Within DD-r²SCANH, tellurantimony (Sb<sub>2</sub>Te<sub>3</sub>) (geometry from r2SCAN plus rVV10 nonlocal correlation) (remark: without spin–orbit coupling, which may invert its bands) is found to have a theoretical energy band gap of 0.37 eV. Measurements on it find a band gap of 0.3 eV (tetradymite, 298 K).

SbSBr (Pnma) was studied in r²SCANh, where its lattice parameter a equals 8.515 angstrom, its cell parameter along the b axis equals 3.965 angstrom and its cell length c equals 10.045 angstrom. In the lab, SbSBr (Pnma) shows a = 8.26, b = 3.97, c = 9.79 Å (diffraction, on the paper's own axes).

Within r²SCAN+D3, K<sub>2</sub>Mo<sub>3</sub>O<sub>10</sub> (C2/c) (remark: of the electrons alone, at long wavelengths) is found to have a refractive index n of 1.80 and a refractive index anisotropy (Δn) of 0.0874.

Within AM05, cyclohexasulfur (S) (remark: it relaxed far from the starting structure) is found to have a theoretical energy band gap of 2.95 eV. In the lab, S (Fddd) shows a band gap of 2.65 eV (298 K).

Ba<sub>5</sub>(BO<sub>3</sub>)<sub>3</sub>F (Pnma) (structure from r2SCAN relaxation) was studied in PBE0, where its theoretical energy band gap equals 6.42 eV. When Ba5(BO3)3F (Pnma) is measured, the optical gap is 5.42 eV (orthorhombic, Sr5(BO3)3F type, single crystal, 80 K, optical absorption).

beta-Ga<sub>2</sub>O<sub>3</sub> was studied in HSE06+D3, where its modulus of elasticity in shear (isotropic) equals 81.6 GPa, its polycrystalline elastic modulus E equals 214 GPa, its isotropic Poisson ratio ν equals 0.310, its single-crystal elastic constant C11 equals 249 GPa, its single-crystal elastic constant C12 equals 128 GPa and its single-crystal elastic constant C13 equals 144 GPa. Measurements on it find a shear modulus of 88 GPa (β, 298 K, Voigt average of measured single-crystal stiffnesses), a Young's modulus of 261 GPa (β, single crystal, thin suspended crystal, nanomechanical resonator) and a Poisson's ratio of 0.295 (β, single crystal).

siderite (FeCO<sub>3</sub>) (R-3c) was studied in r2SCAN, where its lattice parameter a equals 4.679 angstrom and its cell length c equals 15.269 angstrom. Experimentally, FeCO3 (R-3c) has a = 4.689, c = 15.373 Å (siderite, calcite type).

Rb4Ge(P2S6)2 (C2/c) was studied in r2SCAN, where its theoretical energy band gap equals 2.53 eV. Measurements on Rb4Ge(P2S6)2 (monoclinic) find a band gap of 3.0 eV.

cubic Laves phase YAl<sub>2</sub> was studied in PBE, where its modulus of elasticity in shear (isotropic) equals 61.1 GPa, its polycrystalline elastic modulus E equals 146 GPa, its isotropic Poisson ratio ν equals 0.196, its single-crystal elastic constant C11 equals 172 GPa, its single-crystal elastic constant C12 equals 34.1 GPa and its single-crystal elastic constant C13 equals 34.1 GPa. Experiment gives it a C11 of 171 GPa.

Within LDA, rocksalt RbF is found to have a single-crystal elastic constant C33 of 82.7 GPa, a single-crystal elastic constant C44 of 10.0 GPa and a single-crystal elastic constant C66 of 10.0 GPa. As measured, it has a C44 of 9.3 GPa (295 K).

zincblende CuBr was studied in MS2, where its TO phonon frequency at Γ equals 131 1/cm. As measured, it has a zone-centre TO phonon of 121 cm⁻¹ (zinc blende, 190 K, Raman).

Within B3LYP, chalcopyrite LiInTe2 (I-42d) (on the r2SCAN+rVV10 structure) is found to have a theoretical minimum vertical gap between the valence and conduction bands of 2.61 eV. As measured, LiInTe2 (I-42d) has a band gap of 1.46 eV (chalcopyrite).

Within PET-OMat (a learned potential that was trained on PBE), at its own relaxed structure and not DFT's, AlB2-type ScB<sub>2</sub> is found to have a volume of 10.1 Å3/atom. In the lab, it shows a volume of 10.08 Å³/atom (diffraction).

CsYHgSe<sub>3</sub> (Cmcm) was studied in r²SCAN0, where its theoretical energy band gap equals 3.27 eV. Measurements on it find a band gap of 2.54 eV (single crystal, (001) face, single-crystal optical absorption).

NdFeO<sub>3</sub> (Pnma) was studied in r²SCAN+U, where its lattice parameter a equals 5.620 angstrom, its cell parameter along the b axis equals 7.786 angstrom and its cell length c equals 5.458 angstrom. In the lab, it shows a = 5.59, b = 7.76, c = 5.45 Å (orthorhombic perovskite, 300 K, Pnma setting, neutron powder diffraction, on the paper's own axes).

Within r²SCAN+D4, Mo<sub>5</sub>Ge<sub>3</sub> (P6<sub>3</sub>/mcm) is found to have a spin magnetic moment of Mo of 0.19 Bohr magnetons.

Within B3LYP, rocksalt UN is found to have a formation energy of -1.71 eV per atom. Measurements on it find a formation enthalpy of -294.6 kJ/mol (298 K).

K<sub>2</sub>Te (Fm-3m) (geometry from r2SCAN plus rVV10 nonlocal correlation) was studied in B3LYP, where its theoretical minimum vertical gap between the valence and conduction bands equals 3.43 eV.

Within BLYP, CsB3O5 (P212121) is found to have a lattice parameter a of 6.181 angstrom, a cell parameter along the b axis of 8.615 angstrom and a cell length c of 10.219 angstrom. Experiment gives CsB3O5 (P212121) a = 6.18, b = 8.48, c = 9.17 Å (diffraction, on the paper's own axes).

Ce<sub>2</sub>O<sub>3</sub> (P-3m1) was studied in LDA, where its spin magnetic moment of Ce equals 0.77 Bohr magnetons.

NiSO<sub>4</sub> (Cmcm) was studied in r²SCAN+rVV10, where its E<sub>coh</sub> equals 4.69 eV per atom.

Within revPBE+D3, L12 Cu3Au (Pm-3m) is found to have a volume of 12.6 Å3/atom. Measurements on it find a volume of 13.08 Å³/atom (diffraction).

ZnCr2Se4 (Fd-3m) was studied in LDA, where its formation energy equals -0.47 eV per atom.

rock-salt NaCl (Fm-3m) was studied in HSEsol, where its TO phonon frequency at Γ equals 169 1/cm. In the lab, it shows a zone-centre TO phonon of 164 cm⁻¹ (approximate, single infrared absorption band).